Calculated properties

SevenNet-l3i5+D3(BJ) (machine-learned potential) predicts that Pt1 S4 Ti1 [P2/m, no. 10] has a bulk modulus B of 62 GPa. PET-OMat-S (machine-learned potential) predicts that Hf1 N6 Ti4 Zr1 [P3m1, no. 156] has a bulk modulus B of 254 GPa. PET-MAD-S 1.6+D3(BJ) (machine-learned potential) predicts that In6PAs3Sb2 [Pmm2] has a bulk modulus B of 55 GPa. PBEsol predicts that wurtzite gallium nitride has a bulk modulus B of 192 GPa. Experimentally, GaN (P63mc) has a bulk modulus of 210 GPa (isotropic average of measured elastic constants). PBEsol predicts that hafnium silicate [Cmmm, no. 65] has a bulk modulus B of 259 GPa. MEAM (force field) predicts that SiC [R-3m] has a bulk modulus B of 144 GPa. Experimentally, SiC (zinc blende (3C, beta), F-43m) has a bulk modulus of 225 GPa (quoted earlier experiment). r2SCAN gives Ta [Im-3m] a bulk modulus B of 204 GPa. As measured, it has a bulk modulus of 196 GPa (bcc, single crystal, 300 K, adiabatic). MACE-MPA-0 (machine-learned potential) predicts that Bi2 Fe1 O6 Ru1 [R3, no. 146] has a bulk modulus B of 101 GPa. PBEsol predicts that L12 NbIr$_{3}$ has a bulk modulus B of 349 GPa. PET-OMat-S (machine-learned potential) gives ScFe5Sn2C2 [I4/mmm] (remark: not the ground state) a bulk modulus B of 75 GPa. SevenNet-0 (machine-learned potential) predicts that Bi2 Pd1 Pt1 Sc2 [R3m, no. 160] has a bulk modulus B of 93 GPa. PET-OMat-S (machine-learned potential) gives Li1 Zn1 [Pm$\bar{3}$m, no. 221] a bulk modulus B of 35 GPa. PET-OMAD-S (machine-learned potential) predicts that C4 Ge4 Hf3 Si5 [Pm, no. 6] has a bulk modulus B of 120 GPa. PBE+D3(BJ) gives wurtzite zinc oxide [P6$_{3}$mc, no. 186] a bulk modulus B of 138 GPa. Experiment gives it a bulk modulus of 143.5 GPa (hexagonal, single crystal, 293 K, Reuss value from single-crystal elastic constants). MACE-MPA-0 (machine-learned potential) gives ZrSnSi2O8 [Pm] a bulk modulus B of 215 GPa. PBE predicts that Mg3 N2 O8 [P2$_{1}$/c, no. 14] has a bulk modulus B of 70 GPa. GFN1-xTB (tight binding) gives germanium-IV a bulk modulus B of 63 GPa. When Ge (diamond, Fd-3m) is measured, the bulk modulus is 75.2 GPa (300 K). PBEsol predicts that HfZrN2F2 [P-4m2] has a bulk modulus B of 223 GPa. PBEsol predicts that cubic perovskite BaMoO$_{3}$ [Pm$\bar{3}$m, no. 221] has a bulk modulus B of 198 GPa. PBEsol predicts that NaCl-type tin arsenide has a bulk modulus B of 71 GPa. PBEsol predicts that Nowotny–Juza lithium zinc nitride has a bulk modulus B of 126 GPa. PBEsol gives tin dioxide [P4$_{2}$/nmc, no. 137] (remark: doubtful: the cell is unstable against strain in DFT) a bulk modulus B of 158 GPa. Measurements on SnO2 (P42/mnm) find a bulk modulus of 205 GPa. MACE-MPA-0 (machine-learned potential) predicts that Fe7 Pd1 [Im$\bar{3}$m, no. 229] has a bulk modulus B of 183 GPa. PET-OMat-S (machine-learned potential) gives AsSbSeTe2 [Cm] (remark: doubtful: it relaxed to a cell whose proportions differ from the given one's by over 8%) a bulk modulus B of 22 GPa.